First-principles data

Task: estimate the GGA-PBE result for spinel Co2MnS4.
Answer: largest atomic moment 3.43 μB, magnetisation 0.00 T and lead of parallel spins over the best other order -180.4 meV per magnetic atom

Task: estimate the r²SCAN result for rhombohedral TlSrFe4O7 [R3m].
Answer: density 5.43 g/cm³ and cohesive energy 4.99 eV/atom

Task: estimate the r²SCAN result for monoclinic Rb3KAs2O5 [Cm].
Answer: density 3.79 g/cm³, energy above competing phases 33 meV/atom and cohesive energy 3.79 eV/atom

Task: estimate the GGA-PBE result for YO(OH) [P213].
Answer: calculated least direct gap 5.22 eV

Task: estimate the GGA-PBE result for rhombohedral lacunar spinel GaMo4Se8.
Answer: formation energy -0.6 eV/atom

Task: estimate the r2SCAN+rVV10 result for VCl3 [R-3c].
Answer: formation energy -1.6 eV/atom
Measurements on VCl3 (R-3) find a formation enthalpy of -580.8 kJ/mol (298 K, standard value quoted from the CRC Handbook).

Q: What does r2SCAN+U give for triclinic K3Co2O5 [P1] (remark: the magnetic order is undecided)?
A: The largest atomic moment is 2.90 μB, the magnetisation is 0.07 T and the lead of parallel spins over the best other order is -259 meV per magnetic atom.

Q: What does r²SCAN give for Ti3Pt3ZnSb2 [Cc]?
A: The volume is 19 Å³/atom.